DFT results

InCl(001) surface (space group Cmcm), film thickness 6.8 Å by GLLB-SC => calculated minimum direct energy gap 3.681 eV
WMoSe4 (space group C2/m), two-dimensional (2D) nanosheet, 1 ML by DFT (LDA) => calculated minimum direct energy gap 1.510 eV; vs experiment: bulk WMoSe4 (alloy, P63/mmc): smallest direct gap = 1.6 eV (80 K, reflectance)
MgZnO2 (space group R3m), (11-20) surface, 6.5 Å film by DFT-PBE => calculated minimum direct energy gap 2.114 eV; vs experiment: MgZnO2 (alloy, P63mc): band gap = 4.5 eV (film)
KNaSe(110) surface (space group F-43m), film thickness 12.9 Å by DFT (r2SCAN) => calculated minimum direct energy gap 2.403 eV
CsRbAu2Se2, thin film exposing the (010) face, slab thickness of about 11 Å, indexed in the ordered cell, Rb atoms nearest the surface replaced with K by HSE06@PBE => calculated minimum direct energy gap 2.392 eV
SnGe (space group R-3m), (0001) surface, 14.1 Å film, hydrogen-capped by DFT-PBE (remark: doubtful: the gap is so narrow that the bands may be crossed or inverted) => calculated minimum direct energy gap 0.120 eV
HfZrO4 (space group Pmmn), (100) surface, 5.4 Å film by PBE0@PBE => calculated minimum direct energy gap 5.061 eV
BaSeO3 (space group P21/m), (100) surface, 8.9 Å film by DFT (r2SCAN) => calculated minimum direct energy gap 4.404 eV
In2SeS (space group R3m), two-dimensional (2D) nanosheet, number of layers: 2 by HSE06@PBE => calculated minimum direct energy gap 1.854 eV
In5N2P3(11-20) surface (space group R3m), film thickness 7.8 Å by r²SCAN+D3(BJ) => calculated minimum direct energy gap 0.922 eV
zinc-blende CdSe (space group F-43m) by DFT-PBE => calculated minimum direct energy gap 0.487 eV; vs experiment: band gap = 1.7 eV (zincblende, 300 K)
fergusonite LaNbO4(010) surface, film thickness 5.7 Å by DFT-PBE => calculated minimum direct energy gap 4.217 eV; vs experiment: bulk LaNbO4 (monoclinic fergusonite, C2/c): band gap = 4.35 eV (powder, UV-vis diffuse reflectance)
In3Ga2P2As3 (space group R3m), (11-20) surface, 6.2 Å film by DFT-PBEsol => calculated minimum direct energy gap 0.631 eV
InGaAsBi (space group R3m), (11-20) surface, 11.0 Å film by DFT-PBEsol => calculated minimum direct energy gap 0.325 eV
InAlN2 (space group R-3m) by HSEsol => calculated minimum direct energy gap 3.516 eV; vs experiment: Al0.5In0.5N (alloy, wurtzite, P63mc): optical gap = 2.56 eV (film, sputtered on sapphire, degenerate n-type 10^20-10^21 cm-3, Burstein-Moss shifted)
RbNaClI (space group P4mm) by HSE06@PBE => calculated minimum direct energy gap 4.724 eV
Al3P2As (space group Pmn21) by DFT-PBE => calculated minimum direct energy gap 1.321 eV
α-cristobalite SiO2(001) surface (space group P41212), film thickness 7.1 Å by hybrid DFT (HSE06) => calculated minimum direct energy gap 5.280 eV; vs experiment: bulk SiO2 (P42/mnm): optical gap = 8.75 eV (single crystal, 290 K, optical absorption threshold)
r-BN (space group R3m), sheet, 2 layers by hybrid DFT (HSE06) => calculated minimum direct energy gap 5.949 eV; vs experiment: BN (hexagonal (h-BN), P63/mmc): smallest direct gap = 6.4 eV (film, 300 K, photocurrent spectroscopy)
In2AlP3(010) surface (space group Imm2), film thickness 18.2 Å by DFT-PBEsol => calculated minimum direct energy gap 1.448 eV
CaMgS2(11-20) surface (space group R-3m), film thickness 3.8 Å by DFT-PBEsol => calculated minimum direct energy gap 2.643 eV
CdGeBr6 (space group R3), two-dimensional (2D) nanosheet, number of layers: 2 by HSE06@PBE => calculated minimum direct energy gap 2.541 eV
ZrPtSi (space group F-43m) by DFT-PBEsol => calculated minimum direct energy gap 1.871 eV
wurtzite SiC(10-10) surface, 13.3 Å slab, dangling bonds saturated with H by DFT (r2SCAN) => calculated minimum direct energy gap 3.418 eV; vs experiment: bulk SiC (cubic, F-43m): smallest direct gap = 6.0 eV (300 K)
zinc-blende SiGe(110) surface, 4.0 Å slab, dangling bonds saturated with H by HSE06@PBE => calculated minimum direct energy gap 2.908 eV
LuInO3(100) surface (space group C2/m), film thickness 17.5 Å by DFT-PBE => calculated minimum direct energy gap 2.209 eV
CdHgTe2(11-20) surface (space group R3m), film thickness 4.6 Å by LAK => calculated minimum direct energy gap 1.819 eV
Li2ClBr (space group P3m1), (11-20) surface, 4.0 Å film by hybrid DFT (HSE06) => calculated minimum direct energy gap 6.789 eV
orthorhombic BaI2 (space group Pnma), (001) surface, 21.7 Å film by HSE06@PBE => calculated minimum direct energy gap 4.481 eV
CdZnS2 (space group R3m) by hybrid DFT (HSE06) => calculated minimum direct energy gap 2.486 eV
InSb3Te6 (space group Cm), two-dimensional (2D) nanosheet, 1 ML by PBE+D3 => calculated minimum direct energy gap 0.758 eV
monoclinic ZrO2(010) surface, film thickness 7.9 Å by DFT (LDA) => calculated minimum direct energy gap 2.210 eV; vs experiment: bulk ZrO2 (monoclinic, P21/c): smallest direct gap = 5.3 eV (electron energy loss spectroscopy)